{"compound": "bcc Fe", "space_group": "Im-3m", "system": "(110) surface, 5.9 Å film", "method": "DFT (PBEsol)", "magnetic moment [Bohr magnetons per atom]": 2.5}
{"compound": "TaWMo2", "space_group": "P2/m", "method": "DFT (PBEsol)", "formation energy [eV atom⁻¹]": -0.1}
{"compound": "MgCdZn2O4", "space_group": "Pm", "method": "SevenNet-l3i5 (machine-learned potential)", "formation energy [eV atom⁻¹]": -1.6}
{"compound": "SnGePCl", "space_group": "Pmn2_1", "system": "free-standing 2D crystal, 1-layer", "method": "rev-vdW-DF2", "calculated smallest direct gap [eV]": 1.393}
{"compound": "Ru4Pb4O13", "space_group": "I-4m2", "system": "neutral point defect V_Pb, supercell size: 42 atoms", "method": "DFT (PBEsol)", "density of states N(E) averaged over approximately EF ± 0.4 eV [states/eV per atom]": 0.546}
{"compound": "Cd2SSe", "space_group": "P3m1", "system": "point defect As_Se (site 1 of 3), 1 out of 9", "method": "r2SCAN meta-GGA", "a [Å]": 4.235, "lattice constant c [Å]": 20.95, "average of the 4 shortest interatomic distances from the doping site [Å]": 2.594, "change in average atomic volume [%]": -0.086}
{"compound": "CaAlAs", "space_group": "P3m1", "system": "(11-20) surface, 9.9 Å film", "method": "PBE+D3(BJ)", "IP [eV]": 3.7}
{"compound": "InGaPAs", "space_group": "Cm", "method": "PET-OMAD-S+D3(BJ) (machine-learned potential)", "atomic volume [A^3/atom]": 23}
{"compound": "Li2TaNbO6", "space_group": "R3", "system": "point defect W_Ta, 1 out of 4", "method": "DFT (PBE)", "remark": "doubtful", "net spin magnetic moment per cell [μB]": 0.312, "maximum spin magnetic moment on a single atom [μB]": 0.130}
{"compound": "InGa3P4", "space_group": "Cm", "method": "DFT (PBEsol)", "formation energy [eV atom⁻¹]": -0.3}
{"compound": "(11-20)-oriented GaAlPSb surface", "space_group": "R3m", "system": "6.2 Å thick", "method": "DFT (PBEsol)", "remark": "doubtful", "density of states N(E) averaged over approximately EF ± 0.2 eV [states/eV per atom]": 0.123}
{"compound": "AlAs", "system": "neutral point defect V_As, supercell size: 54 atoms", "method": "SCAN", "remark": "doubtful: the moment doesn't fit the electron count, so bands are partly filled on this k-mesh", "net spin magnetic moment per cell [μB]": 0.750, "maximum spin magnetic moment on a single atom [μB]": 0.039}
{"compound": "SnSeS", "space_group": "Imma", "method": "PBE+D3(BJ)", "bulk modulus K [GPa]": 38}
{"compound": "orthorhombic InS", "space_group": "Pnnm", "method": "DFT (PBEsol)", "calculated max. energy gap near EF [eV]": 0.838, "calculated gap between the highest occupied and lowest unoccupied levels [eV]": 0.838, "measured": "band gap = 1.9 eV (single crystal, 300 K, optical measurements)"}
{"compound": "LiZrSiP", "space_group": "P4/nmm", "system": "point defect Zn_Li, 1 out of 8", "method": "rev-vdW-DF2", "remark": "doubtful: it includes the strain energy of another functional's geometry", "energy of substitution [eV]": 0.9}
{"compound": "CdSnO3", "space_group": "R32", "system": "neutral point defect V_Sn, vs. pure elements, 30 atoms/cell", "method": "BLYP", "remark": "doubtful: it includes the strain energy of another functional's geometry", "ΔEf [eV]": 9.4}